Simulation summary

Calculations on MnGa2S4 [I-4] (-3% biaxial strain in the (001) plane) with DD-r2SCANH yield a maximum atom-resolved spin moment of 4.455 μ_B.

Calculations on C2SiTi [No. 186] with GGA-PBEsol yield an average volume per atom of 11.6 Å³/atom.

Calculations on BMgRh3 [No. 221] with r²SCAN yield a density of 8.463 g/cc, a mean NN distance of 2.204 Å, a unit cell dimension a of 4.071 Å and a Rh-site bond length averaged over the 2 nearest neighbours of 2.035 Å.

Calculations on Ta2NbV2N5 [P3m1] with r2SCAN+SOC yield an enthalpy of formation of -1.28 eV atom⁻¹.

Measurements on unstrained RuSi (P213) find a band gap of 0.31 eV (activated resistivity). Calculations on FeSi-type RuSi (-2% biaxial strain in the (111) plane) with rSCAN yield a calculated Eg (direct) of 0.342 eV.

Calculations on CuScSi [No. 189] with HSEsol yield a density of states within about 0.2 eV of the Fermi energy of 0.122 states/eV per atom.

With GGA-PBEsol, we obtain for Ge4Ta3V4W [No. 107] (remark: doubtful: the cell and its end members may not have kept one structure) a ΔH_mix relative to TaVGe (P4/nmm) and WVGe (P4/nmm) of 0.250 meV/atom.

With GGA-PBEsol, we obtain for MgN4Sc2Si [No. 121] a calculated E_gap of 2.46 eV.

With mTASK, we obtain for AsInO4 [No. 20] an average electron effective mass of 0.47 m_0.

With Stillinger-Weber (force field), we obtain for CdHg3Te5Zn [No. 160] a softest optical mode frequency at q = 0 (negative if unstable) of 22.83 cm-1.

With SCAN, we obtain for AlPSZn [No. 160] a calculated E_gap of 2.55 eV.

With PBEsol+SOC, we obtain for CN4Ru4Ta [No. 156] (on the lattice of TaMo4CN4) a density of states within about 0.2 eV of the Fermi energy of 0.791 states/eV per atom.

Experimentally, CoF6Zr (R-3) has a = 5.466, c = 13.982 Å (LiSbF6 type, 50 K, neutron powder diffraction). Calculations on CoF6Zr [No. 148] with GGA-PBEsol (remark: doubtful) yield a unit cell dimension a of 5.692 Å.

Experimentally, OSr (Fm-3m) has a band gap of 5.7 eV. With optB88-vdW, we obtain for B1 OSr a calculated E_gap of 3.31 eV.

With PET-OMat-S (machine-learned potential), we obtain for Au2BiIn2Sb [No. 115] (+3% biaxial strain in the (001) plane) (remark: without LO-TO splitting) a maximum zone-center phonon frequency (no LO-TO splitting) of 121 cm-1.

With GGA-PBEsol, we obtain for GaPdSc [No. 63] a bulk modulus of 118 GPa.

With GGA-PBEsol, we obtain for B4MoZn [No. 71] a bulk modulus of 251 GPa.

With GGA-PBEsol, we obtain for AlIn3O8Zn2 [No. 166] an average electron effective mass of 0.21 m_0.

Calculations on F6SrZr [No. 225] with AM05 yield an average electronic part of the relative permittivity of 1.905, a long-wavelength refractive index n∞ averaged over polarisation directions of 1.380 and a double refraction (ne − no) of 0.000.

Calculations on Cr5Ga2Hf [No. 115] with r²SCAN yield a density of states within about 0.2 eV of the Fermi energy of 0.747 states/eV per atom.

With rVV10, we obtain for Cl3Ge [No. 148] an average volume per atom of 29.5 Å³/atom.

Calculations on Zn5CdTe6 [P31m] with HISS+SOC yield a calculated E_gap of 2.12 eV.

Calculations on PdNi2Ge4 [R-3m] (+4.5% biaxial strain in the (0001) plane, other dimensions held) with GGA-PBEsol (remark: without LO-TO splitting) yield a maximum zone-center phonon frequency (no LO-TO splitting) of 243 cm-1.

Calculations on SnMoS4 [Amm2] with TASK yield a density of states within about 0.2 eV of the Fermi energy of 0.248 states/eV per atom.

Calculations on B2Lu2O4SSe [No. 8] with SevenNet-0 (machine-learned potential) (remark: without LO-TO splitting) yield a maximum zone-center phonon frequency (no LO-TO splitting) of 1467 cm-1.

Calculations on CrNiO3 [No. 148] with CHGNet 0.3.0 (machine-learned potential) yield a G_Hill of 40.14 GPa, an isotropic Young's modulus in the Voigt–Reuss–Hill (VRH) scheme of 109.1 GPa, a C11 of 197.3 GPa, a C12 of 122.5 GPa, a C13 of 94.77 GPa and a C33 of 157.6 GPa.

Calculations on As5Ga6Sb [No. 25] with r²SCAN (remark: without LO-TO splitting) yield a maximum zone-center phonon frequency (no LO-TO splitting) of 270 cm-1.

With HSE06, we obtain for Al3GaP2As2 [Amm2] (+0.8% uniaxial strain along [100]) a calculated Eg (direct) of 2.118 eV.

Calculations on HgLiNbPt [No. 216] with HSE06 yield a calculated Eg (direct) of 1.324 eV.

With r²SCAN, we obtain for Br5IInNa2Y [No. 1] (remark: doubtful) an average electron effective mass of 1.37 m_0.

With HSE06, we obtain for Ba3O2P2Te6 [No. 164] a calculated Eg (direct) of 0.451 eV.

As measured, MoO4Zn (P-1) has a formation enthalpy of -1139.7 kJ/mol. With GGA-PBEsol, we obtain for MoO4Zn [No. 15] an enthalpy of formation of -1.79 eV atom⁻¹.